Calculated properties

[DFT-r2SCAN] Li2WMoAl4 (space group P4/mmm): atomic volume = 14.8 Å³/atom
[DFT-HSE06] MgNb2O6 (space group I41/amd): atomic volume = 12.7 Å³/atom; vs experiment: MgNb2O6 (Pbcn): volume = 11.31 Å³/atom (diffraction)
[r2SCAN+rVV10] GeAs2O7 (space group C2): bulk elastic modulus = 112 GPa
[r2SCANh] CuZn7Al7GeP8S8 (space group R3m): calculated E_gap = 1.60 eV